Calculated properties

the learned potential PET-OMATPES, at its own relaxed structure and not DFT's gives As2 Ge1 Ni1 (P-1, triclinic) a V0 (MLIP-relaxed structure) of 19.00 Å³/atom, a MLIP formation energy (MLIP-relaxed structures) of -0.061 eV atom⁻¹ and a ΔE_MLIP vs. competing phases (all phases MLIP-relaxed) of 158 meV/atom.
DFT (r2SCAN) predicts that Mg1 Mn1 Ta2 (P4/nmm, tetragonal) (remark: the magnetic order is undecided) has a magnetization M of 0.00 Bohr magnetons per atom.
r²SCAN+rVV10 gives B1 O3 Rh1 (R-3c, rhombohedral) a calculated band-gap energy of 1.61 eV.
r²SCAN+DMFT at 600 K, paramagnetic predicts that Ba1 K1 Nb2 O6 (Fm-3m, cubic) (double counting: following, bands: r2scan, kelvin: 600) has a DMFT bandgap Eg in the PM phase of 0.0 eV, a DMFT mass enhancement 1/Z of 1.16, a DMFT-calculated electronic heat capacity coefficient per f.u. of 6.4 mJ/(mol K²), a largest long-lived local moment of the paramagnet along a single axis from dynamical mean-field theory of 0.10 Bohr magnetons and a largest instantaneous local magnetic moment along one axis from DMFT of 1.39 Bohr magnetons.
r²SCAN+rVV10 predicts that Hg5 O1 P2 Zn1 (I212121, orthorhombic) (no spin) has a cell volume per atom of 25.7 Å³/atom.
r²SCAN+DMFT at 600 K with a fixed double counting predicts that Mn3 Nb3 Si2 Zn1 (P-62m, hexagonal) (double counting: fixed, bands: r2scan, kelvin: 600) has a proportion of states on the magnetic ions at the poorer edge of the DMFT band gap, defined as 0 if the gap is absent or set by a broad band of 0.00 %.
r²SCAN+rVV10 predicts that Cu2SO4 (copper(I) sulfate) (Fddd, orthorhombic) has a heat of formation of -1.00 eV atom⁻¹. In the lab, Cu2SO4 (Fddd) shows a formation enthalpy of -748 kJ/mol (298.15 K).
DFT (r2SCAN) predicts that N4 Si2 V1 (P63/mmc, hexagonal) (remark: the magnetic order is undecided) has a magnetization M of 0.14 Bohr magnetons per atom.
DFT (r2SCAN) predicts that Mo1 N4 Ti1 Zn2 (Pm, monoclinic) has a heat of formation of -0.63 eV atom⁻¹.
DFT (r2SCAN) gives Cr2 Ge1 Zn1 (Pmmn, orthorhombic) a cell volume per atom of 14.6 Å³/atom.
DFT (r2SCAN) gives Co2B (dicobalt boride) (Fddd, orthorhombic) a magnetization M of 0.92 Bohr magnetons per atom. Experiment gives Co2B (I4/mcm) a saturation moment per atom of 0.5222 μB (single crystal, easy-axis spontaneous magnetization from Arrott-Belov plots).
DFT (r2SCAN) gives Ir1 La2 Mn1 N4 (Pnma, orthorhombic) a largest atomic magnetic moment of 1.92 Bohr magnetons, a volume magnetization μ0M of 0.00 T, a Fermi-level spin polarization magnitude of 0.00 % and an energy by which FM order is favored over the best competing order of -22 meV per magnetic atom.
DFT (r2SCAN) gives La2 N3 Sc1 (P-3m1, trigonal) a magnetization M of 0.00 Bohr magnetons per atom.
DFT (r2SCAN) gives Ir2Si3 (P-4c2) a ρ of 10.82 g/cc, an E_hull (compound itself excluded from the hull) of 325 meV/atom, an E_coh of 6.01 eV atom⁻¹ and a DOS at EF of 0.45 per eV per atom.
DFT (r2SCAN) gives Ge3 Mo1 N3 (P-1, triclinic) a cell volume per atom of 13.8 Å³/atom.
hybrid DFT (HSE06) gives pure-silica chabazite (SiO2) (R-3m, rhombohedral) a calculated band-gap energy of 7.55 eV. When SiO2 (phase not stated) is measured, the band gap is 9.0 eV (300 K).